{"formula": "RbNaSmTaO5", "sg": "#129", "xc": "r2SCAN", "enthalpy of formation [eV per atom]": -2.98}
{"formula": "Ba3ZnO4", "sg": "#140", "xc": "r2SCAN+rVV10", "enthalpy of formation [eV per atom]": -2.44}
{"formula": "InSe", "sg": "#140", "xc": "r2SCAN+rVV10", "enthalpy of formation [eV per atom]": -0.56, "expt.": "InSe (R3m): formation enthalpy = -118 kJ/mol (powder, 298 K, standard enthalpy from Barin's thermochemical tables)"}
{"formula": "K2BaMg(PO4)2", "sg": "#164", "xc": "HSE06", "enthalpy of formation [eV per atom]": -2.67}
{"formula": "Sb3Te2S", "sg": "#164", "xc": "r2SCAN+rVV10", "enthalpy of formation [eV per atom]": -0.15}
{"formula": "Nb7Ga", "sg": "Im-3m", "xc": "r2SCAN", "enthalpy of formation [eV per atom]": -0.10}
{"formula": "Hf2GaC", "sg": "P63/mmc", "xc": "PBEsol", "enthalpy of formation [eV per atom]": -0.81}
{"formula": "YCuTe2", "sg": "#10", "xc": "r2SCAN+rVV10", "enthalpy of formation [eV per atom]": -1.05}
{"formula": "Cu4TeS3", "sg": "Pmn21", "xc": "r2SCAN+rVV10", "enthalpy of formation [eV per atom]": -0.20}
{"formula": "Fe5AlSi4", "sg": "P212121", "xc": "r2SCAN", "enthalpy of formation [eV per atom]": -0.26}
{"formula": "Ba4InTaO8", "sg": "Cmmm", "xc": "r2SCAN", "enthalpy of formation [eV per atom]": -2.96}
{"formula": "WIr4", "sg": "#166", "xc": "r2SCAN", "enthalpy of formation [eV per atom]": -0.04}